First-principles data

| Compound | Symmetry | System | experiment | Theory | Remark | Result |
|---|---|---|---|---|---|---|
| orthorhombic TiCuAl | Imma | - | - | PBEsol | - | mean density of states in a window of roughly ±0.2 eV centred on EF 0.828 states/eV per atom; spin polarization around the Fermi energy -16.96 %; arithmetic mean of the Voigt and Reuss shear moduli 84.12 GPa; Young's modulus (Voigt–Reuss–Hill average) 208.9 GPa; maximum local spin moment 0.706 μ_B; direction-averaged ωp 3.543 eV |
| orthorhombic CoB2 | Pmmn | - | - | r2SCAN | - | E_f 0.0 eV/atom |
| Ca5Se4Te | I4/m | - | - | HSE06 | - | bulk modulus B0 48 GPa |
| orthorhombic La2P | Pnnm | - | - | GAM | - | mean density of states in a window of roughly ±0.2 eV centred on EF 1.811 states/eV per atom |
| rhombohedral Na3WO3F3 | R3 | +2.4% uniaxial strain along [0001], other dimensions held | - | r2SCAN | - | nearest-neighbor distance averaged over all atoms 2.034 Å; minimum first-shell coordination distance d_min of W 1.771 Å; maximum distance from W to its first-shell neighbors 1.771 Å |
| tetragonal Sr3CaLi2 | P4/mmm | on the lattice of Sr3CaZn2 | - | r2SCAN | - | mean density of states in a window of roughly ±0.2 eV centred on EF 0.991 states/eV per atom; direction-averaged ωp 3.579 eV; ωp (basal plane) 3.622 eV; unscreened plasma frequency along c 3.491 eV; direction-averaged ρλ 17.16 10⁻¹⁶ Ω m²; ρ0λ within the basal plane 17.17 10⁻¹⁶ Ω m² |
| rhombohedral CaNiF6 | R-3 | +1.5% uniaxial strain along [1-100] | - | DD-r²SCANH | - | calculated direct band gap 6.774 eV |
| HfPt3S8 | P-3m1 | -1.5% biaxial strain in the (0001) plane | - | rVV10 | - | volume per atom 20 Å³ per atom |
| hexagonal YHf2B6 | P6/mmm | on the lattice of ScHf2B6 | - | HSE06 | - | calculated band gap Eg 0.0 eV |
| tetragonal La2RhCuC | P4/mmm | - | - | vdW-DF2 | - | E_f -0.5 eV/atom |
| orthorhombic Ta4C3Si | Pmm2 | - | - | SevenNet-l3i5 (machine-learned potential) | doubtful: it relaxed to a cell whose proportions differ from the given one's by over 8% | volume per atom 13 Å³ per atom |
| tetragonal Ca2OTe | I-42d | - | - | HSE06 | - | volume per atom 25 Å³ per atom |
| ScInAlN3 | P3m1 | - | - | HSE06 | - | calculated direct band gap 3.527 eV |
| triclinic Ba4AsP11 | P1 | - | - | HSE06 | - | softest optical mode frequency at q = 0 (negative if unstable) 54.54 cm-1 |
| trigonal SnPtS4 | P-3m1 | +1.5% uniaxial strain along [1-100] | - | rev-vdW-DF2 | - | E_strain 1.850 meV/atom; uniaxial normal stress (compression negative) 1.952 GPa |
| rhombohedral Mg3Ga2O6 | R3m | -2.4% biaxial strain in the (0001) plane | - | r²SCAN+rVV10 | - | calculated band gap Eg 3.6 eV |
| monoclinic InSiTe2S | C2 | at 1 GPa | - | HSE06+D3(BJ) | - | calculated direct band gap 1.484 eV |
| rhombohedral Mg2Cd2HgTe5 | R3m | - | - | r2SCAN | - | volume per atom 35 Å³ per atom |
| CaMgRh2Ge2 | P-3m1 | - | - | HSE06 | - | mean density of states in a window of roughly ±0.2 eV centred on EF 0.485 states/eV per atom |
| orthorhombic NbCu5 | Cmmm | - | - | r2SCAN | without LO-TO splitting | top zone-centre optical mode 251 cm-1 |
| tetragonal Pd5ZnSe | P4/mmm | - | - | AM05 | - | volume per atom 15 Å³ per atom |
| zinc-blende AlN | - | +3% uniaxial strain along [001] | AlN (F-43m): smallest direct gap 5.93 eV (film, spectroscopic ellipsometry) | evGW@r²SCAN | - | calculated direct band gap 6.592 eV |
| rhombohedral Mg2Zn3S3Te2 | R3m | -1% uniaxial strain along [1-100] | - | r2SCAN | without LO-TO splitting | top zone-centre optical mode 368 cm-1 |
| orthorhombic Mg3S2Se | Immm | - | - | r2SCAN | without LO-TO splitting | top zone-centre optical mode 281 cm-1 |
| tetragonal Ag2GaBSe4 | I-4 | on the lattice of Ag2InBSe4 | - | r2SCAN | - | nearest-neighbor distance averaged over all atoms 2.310 Å; Ga-site bond length averaged over the 4 nearest neighbours 2.486 Å |
| MgZnHfO4 | Cm | - | - | r2SCAN | - | density ρ 6.125 g/cc; nearest-neighbor distance averaged over all atoms 1.954 Å; unit-cell parameter a 11.19 Å; b 3.272 Å; c 5.128 Å; interaxial angle β in the conventional cell 106.4 ° |
| NbTe | P-6m2 | - | - | OFR2 | - | mean density of states in a window of roughly ±0.4 eV centred on EF 0.675 states/eV per atom |
| rhombohedral NaMgZnBO3Br2 | R3 | - | - | PBEsol | - | arithmetic mean of the Voigt and Reuss shear moduli 12.97 GPa; Young's modulus (Voigt–Reuss–Hill average) 34.55 GPa; second-order elastic constant C11 84.58 GPa; second-order elastic constant C12 34.84 GPa; second-order elastic constant C13 18.84 GPa |
| trigonal Ta2V3CN4 | P3m1 | - | - | PBEsol | without LO-TO splitting | top zone-centre optical mode 697 cm-1 |
| tetragonal In4PN2Sb | P-4m2 | - | - | optB88-vdW | - | mean density of states in a window of roughly ±0.2 eV centred on EF 0.266 states/eV per atom |
| monoclinic Li2ZnSnSTe3 | Cm | - | - | PBEsol | doubtful | hole effective mass (harmonic mean over directions) 0.581 m_e |
| marcasite-type OsP2 | - | - | band gap 1.13 eV (powder, 298 K, diffuse reflectance) | BLYP | - | calculated band gap Eg 0.8 eV |